Calculated properties

compound & space group & system & functional & atomic volume [A^3/atom] & experimental value \\
\hline
CS$_{14}$ & R$\bar{3}$m & - & vdW-DF-cx & 24.5 & volume 25.30 Å³/atom (diffraction) \\
Rb6ICl5 & P-62m & - & HSE06 & 39.3 & - \\
Cd$_7$Se$_6$Te & R3m & - & PBEsol & 28.9 & - \\
AuAgNb & P6$_3$/mmc & - & r2SCAN & 17.1 & - \\
Ta$_2$O$_5$ & Pmmn & uniaxially strained by +3% along [010] & PBEsol & 13.9 & unstrained Ta2O5 (Pmmm): volume 12.73 Å³/atom (diffraction) \\
IrAgTl$_2$Cl$_6$ & P$\bar{3}$m1 & - & HSE06 & 29.6 & - \\
VMnF$_6$ & R$\bar{3}$ & - & PET-OMat-S (machine-learned potential) & 14.9 & - \\
CdCs$_2$SeS & Ima2 & - & SCAN+rVV10 & 36.1 & - \\
BiTeS & C2/m & +2.4% uniaxial strain along [010] & PBEsol & 30.4 & - \\
B1 BaTe & - & - & optPBE-vdW & 44.2 & volume 42.62 Å³/atom (diffraction) \\
Au$_2$V$_4$CN & P$\bar{3}$m1 & - & PET-OMAD-S (machine-learned potential) & 12.0 & - \\
orthorhombic SnS & Pnma & biaxially strained by -1.5% in the (001) plane & r2SCAN & 25.4 & unstrained SnS (Pnma): volume 24.31 Å³/atom (diffraction) \\
Ca$_3$SeC$_3$ & P$\bar{6}$m2 & uniaxially strained by -0.75% along [0001] & HSE06 & 18.9 & - \\
GaAl2B2N5 & Imm2 & - & PBEsol & 8.6 & - \\
AgAuCl$_6$ & R$\bar{3}$ & biaxially strained by -1.5% in the (0001) plane & PBEsol & 23.2 & - \\
GaInAg$_4$O$_8$ & I$\bar{4}$ & - & MACE-MPA-0 (machine-learned potential) & 12.1 & - \\
CuPdO$_2$ & R$\bar{3}$m & - & r2SCAN & 11.1 & - \\
AuPd$_3$Ca$_2$ & R$\bar{3}$m & - & HSE06 & 19.7 & - \\
Sc$_2$GeMoO$_8$ & I$\bar{4}$ & - & HSE06 & 10.5 & - \\
AlMg$_3$B$_8$ & P6/mmm & - & r²SCAN+rVV10 & 9.2 & - \\
TiSiC$_2$ & R3m & biaxially strained by +2% in the (0001) plane & SCAN+rVV10 & 12.0 & - \\
LuYSi$_2$O$_7$ & C2 & - & r2SCAN & 12.8 & - \\
B2PN & Amm2 & - & rVV10 & 12.7 & - \\
LiAgCu & P3m1 & - & HSEsol+SOC & 14.4 & - \\
PdPtNi2GeSi & P4mm & -1.6% uniaxial strain along [110] & r2SCAN & 13.0 & - \\
4H-ZnS & P6$_3$mc & P = 5 GPa & r2SCAN & 18.5 & ZnS (4-layer polytype, P63mc) at ambient pressure: volume 19.81 Å³/atom (diffraction) \\
Zn$_5$S$_3$Se$_2$ & R$\bar{3}$m & - & HSE06 & 17.4 & - \\
AlTe & C2/m & - & rVV10 & 32.0 & - \\
GeSi$_5$ & P3m1 & - & GFN1-xTB (tight binding) & 22.3 & - \\
kesterite-type ZnCu$_2$GeS$_4$ & - & biaxially strained by -1.5% in the (110) plane & rev-vdW-DF2 & 18.8 & - \\
Sn$_2$CdPtBa & Imm2 & - & optB88-vdW & 28.5 & - \\
PdTe & Cmcm & - & HSE12 & 21.3 & PdTe (P63/mmc): volume 21.17 Å³/atom (diffraction) \\